Task: estimate the r2SCAN result for a (011) slab of PbAl₂O₄ (lead aluminate) (Ama2).
Answer: surface energy γ 1.1 J m-2

Q: What does RPBE give for a (0001) slab of CuTe (copper(II) telluride) (P3m1)?
A: The RPBE adsorption energy of CO is -0.13 eV, the RPBE adsorption energy of COOH is -0.15 eV and the E_ads(CO) − E_ads(COOH) (RPBE) is 0.01 eV.

Q: What does r2SCAN give for a (131) slab of Zr₆C₅N (C2/m)?
A: The surface energy γ is 1.6 J m-2.

Task: estimate the r²SCAN+rVV10 result for ordered Cs₀.₅Li₀.₅Sn (P6₃/mmc).
Answer: modulus of elasticity in shear 8 GPa and modulus of elasticity 19 GPa

Task: estimate the HSE06 result for Ba₃Ge₂Te₆ (R3̄c).
Answer: total magnetic moment per atom 0.0 μB/atom

Q: What does r2SCAN give for GeIr4Te7 (R3)?
A: The bulk modulus K is 126 GPa.

Q: What does r²SCAN+rVV10 give for KScS₂ (R3̄m)?
A: The ΔHf is -2.1 eV per atom.

Task: estimate the r²SCAN+rVV10, without spin-orbit coupling, averaged at 300 K, over all directions result for Cs₅HI₄ (P4/m).
Answer: average hole effective mass 5.18 m0

Task: estimate the r2SCAN result for LiTi16Ta5C14O9 (P1).
Answer: bulk modulus K 245 GPa

In experiments on MgZn2O3 (alloy, P63mc), the band gap is 3.99 eV (film, optical transmission).
Task: estimate the HSE06 result for MgZn₂O₃ (P6₃mc).
Answer: calculated min. direct gap 3.12 eV, ρ 4.72 g/cm3 and decomposition energy (negative if stable) 28 meV/atom

Q: What does r2SCAN give for a (312) slab of VMo₇ (P4/mmm)?
A: The work function Φ is 4.0 eV.

Task: estimate the r2SCAN result for La6AgSb5 (C2/m).
Answer: cell volume per atom 35 Å^3/atom

Q: What does OFR2 give for Mn3Co2 (R-3m)?
A: The total magnetic moment per atom is 0.0 μB/atom.

Q: What does r2SCAN give for FeCo₂Ge₄ (C2/m)?
A: The ρ is 7.60 g/cm3, the decomposition energy (negative if stable) is 172 meV/atom and the energy of cohesion is 4.17 eV per atom.

Q: What does r2SCAN give for LuTi2Ni4Pd5 (P4/mmm)?
A: The bulk modulus K is 179 GPa.

Task: estimate the r2SCAN result for Ca12Hf5GeO24 (P-1).
Answer: modulus of elasticity in shear 76 GPa and modulus of elasticity 192 GPa

Q: What does r2SCAN give for a (001) slab of Ru₂Si (Pnma)?
A: The work function Φ is 4.6 eV.

Q: What does r²SCAN+rVV10 give for Zn₃Al₂Sb₂Te₃ (C2)?
A: The ρ is 5.09 g/cm3, the decomposition energy (negative if stable) is 27 meV/atom and the energy of cohesion is 2.95 eV per atom.

Q: What does r²SCAN+U give for Mg₆NiFeO₈ (Immm)?
A: The ΔHf is -2.6 eV per atom.

Task: estimate the HSE06 result for CuSi₂N₃ (Cmc2₁).
Answer: calculated min. direct gap 3.76 eV

Q: What does HSE06 give for Na₁₈PtV₅Cl₃₆ (P1̄) (remark: the magnetic order is undecided)?
A: The maximum local magnetic moment is 1.75 Bohr magnetons and the magnetic polarization J is 0.08 T.

Task: estimate the r2SCAN result for AgAl₂F₇ (P1̄).
Answer: modulus of elasticity in shear 41 GPa and modulus of elasticity 103 GPa

Task: estimate the HSE06 result for Sr₇Pb₂Ta₂N₆ (C2).
Answer: calculated min. direct gap 0.80 eV and calculated energy gap including spin-orbit interaction 0.57 eV

Q: What does PBEsol give for the (201) surface of TaGa2Si (Cmmm) (remark: perhaps lowered by a distortion)?
A: The surface energy γ is 0.8 J m-2.

Q: What does r²SCAN+rVV10 give for Rb₂Bi₂Hf₃S₁₀ (C2/m)?
A: The ρ is 4.98 g/cm3 and the energy of cohesion is 4.76 eV per atom.

Task: estimate the r²SCAN+rVV10 result for a (111) slab of Na₃Ba₄CuTe₄F₄ (P4̄2m).
Answer: surface energy γ 0.5 J m-2

Q: What does HSE06 give for Sr₃SnTe₄ (Cmmm)?
A: The ΔHf is -1.5 eV per atom.

Task: estimate the the study of a defect (r²SCAN, against HSE06's band edges, with one trapped carrier's self-interaction removed) result for N incorporated on the O sublattice in Cu₂Ta₄O₁₁ (C2/c).
Answer: defect formation enthalpy at mid-gap EF under the growth conditions most favourable to the defect 3.20 eV

Task: estimate the r2SCAN result for La₄Ni₂O₉ (P4₂/nnm).
Answer: ρ 7.14 g/cm3, decomposition energy (negative if stable) 91 meV/atom and energy of cohesion 6.17 eV per atom

Q: What does r²SCAN+U give for Ni₅OF₈ (Immm)?
A: The ρ is 4.85 g/cm3 and the decomposition energy (negative if stable) is 50 meV/atom.

Q: What does RPBE give for a (0001) slab of Pt₂Hf₇N₆ (R3̄m) (slab: large)?
A: The ΔE_F (RPBE) is 0.30 eV.

Q: What does r²SCAN+U+rVV10 give for BaNi3Co2O10 (C2/m)?
A: The ΔHf is -1.2 eV per atom.